Computed values

cerium monosulfide (Fm-3m) | PBE+D3 | incompressibility: 95 GPa [experiment: bulk modulus = 82 GPa (powder, isothermal, static compression)]
Pb3Bi(PO4)3 (Cc), geometry optimized with r2SCAN | G₀W₀@r²SCAN, plus r²SCAN's shift by spin-orbit coupling | calculated energy gap: 5.14 eV
nickel sulphate (Cmcm) | r²SCAN+rVV10 | enthalpy of formation: -1.46 eV/atom [experiment: formation enthalpy = -213 kcal/mol (298 K, dissociation pressure)]
alpha-yttrium | HSE06 hybrid DFT | volume: 34.0 Å3/atom [experiment: volume = 33.79 Å³/atom (diffraction)]
Co3Al2Si3O12 garnet | RPBE | enthalpy of formation: -1.97 eV/atom
BaAg2SnS4 (I222) | DFT (PBE) | enthalpy of formation: -0.78 eV/atom
K3Cr2P3S12 (P21/c) | DFT (PBEsol) | site-resolved spin magnetic moment of Cr: 2.55 μ_B
gadolinium calcium oxoborate (Cm) | vdW-DF-cx | magnetic moment per atom: 0.39 μB per atom
Tl2O (R-3m) | HSEsol | calculated direct gap Eg^dir: 1.04 eV
Eu3In2P4 (Pnnm) | r²SCANh | calculated energy gap: 0.00 eV [experiment: band gap = 0.5 eV (approximate, from Eg/2kT fit over 130-300 K, resistivity vs temperature)]
Tb4GaSbS9 (Aea2) | PBE0 | volume: 22.1 Å3/atom [experiment: volume = 21.94 Å³/atom (293 K, diffraction)]
B2 HfCo (Pm-3m) | r²SCAN+rVV10 | magnetic moment per atom: 0.48 μB per atom
rock-salt ZrN (Fm-3m) | DFT (PBE) | G_iso: 148 GPa | orientation-averaged Young's modulus: 371 GPa | ν (polycrystalline): 0.253 | single-crystal elastic constant C11: 530 GPa | single-crystal elastic constant C12: 111 GPa | single-crystal elastic constant C13: 111 GPa [experiment: shear modulus = 157 GPa (cubic rocksalt), Young's modulus = 510 GPa (fcc), Poisson's ratio = 0.25, C11 = 471 GPa (rock salt), C12 = 88 GPa (295 K, neutron scattering)]
zinc(II) oxide | BEEF-vdW | enthalpy of formation: -1.46 eV/atom [experiment: formation enthalpy = -351 kJ/mol (hexagonal, 298 K)]
hexagonal WC (P-6m2) | rVV10 | single-crystal elastic constant C33: 908 GPa | single-crystal elastic constant C44: 285 GPa | single-crystal elastic constant C66: 228 GPa [experiment: C33 = 972 GPa (single crystal, ultrasonic pulse-echo), C44 = 328 GPa (single crystal, ultrasonic pulse-echo)]
NbIr (P4/mmm) | BLYP | enthalpy of formation: -0.57 eV/atom
scheelite-type lead(II) tungstate | r²SCAN0 | incompressibility: 78 GPa [experiment: bulk modulus = 64 GPa (scheelite type, 298 K, K' fixed at 4)]
Cs2ZnSn3Se8 (P212121) | DFT (PBE) (remark: it relaxed far from the starting structure) | cell parameter a: 7.944 Å | unit cell dimension b: 13.715 Å | c: 18.891 Å [experiment: a = 7.815, b = 12.653, c = 18.375 Å (293 K, diffraction, on the paper's own axes)]
orthorhombic YFeO3 (Pnma) | r2SCAN meta-GGA | volume: 11.2 Å3/atom [experiment: volume = 11.19 Å³/atom (diffraction)]
zinc hexathiohypodiphosphate (C2/m) | DFT (PBEsol) | volume: 20.0 Å3/atom
KInS2 (C2/c) | BEEF-vdW | cell parameter a: 11.237 Å | unit cell dimension b: 11.238 Å | c: 15.327 Å | angle between the a and c axes: 100.69 deg
A15 V3Ga (Pm-3n) | rVV10 | longitudinal sound speed: 5.46 km s⁻¹ | speed of sound (shear): 1.77 km s⁻¹ | Debye temperature: 248 K [experiment: Debye temperature = 310 K (0 K, calorimetric, argon-quenched from 1250 °C)]
half-Heusler ErPdSb | BEEF-vdW | G_iso: 41.1 GPa | orientation-averaged Young's modulus: 106 GPa | ν (polycrystalline): 0.294 | single-crystal elastic constant C11: 132 GPa | single-crystal elastic constant C12: 63.0 GPa | single-crystal elastic constant C13: 63.0 GPa [experiment: Young's modulus = 123 GPa (half-Heusler, polycrystal, PEM)]
CsErZnSe3 (Cmcm) | BLYP (remark: 4f levels left out) | calculated direct gap Eg^dir: 2.07 eV [experiment: optical gap = 2.56 eV (for the face normal to the 10.9 Å axis, at an unstated temperature, by optical absorption, on a single crystal)]
K2Sn2S5 (C2/c) | RPBE | calculated direct gap Eg^dir: 1.58 eV
RbPb2Br5 (I4/mcm) | optB86b-vdW | enthalpy of formation: -1.19 eV/atom
Cs2Ba3(P2O7)2 (P212121) | rev-vdW-DF2 | volume: 17.6 Å3/atom [experiment: volume = 17.60 Å³/atom (296 K, diffraction)]
sulvanite Cu3VS4 | DFT (PBE) | cell parameter a: 5.435 Å [experiment: a = 5.398 Å (cubic)]
Th3N4 (R-3m) | DFT (PBEsol) | enthalpy of formation: -1.69 eV/atom [experiment: formation enthalpy = -310 kcal/mol, or -1.92 eV/atom (298 K)]
Ca5(BO3)3F (Cm) | PBE+D3 | volume: 12.6 Å3/atom [experiment: volume = 12.59 Å³/atom (diffraction)]
zinc monoarsenide (Pbca) | HSE06 hybrid DFT | calculated direct gap Eg^dir: 1.37 eV
gray arsenic | B3LYP (remark: it relaxed far from the starting structure) | calculated energy gap: 2.77 eV [experiment: As (amorphous): band gap = 1.18 eV (300 K)]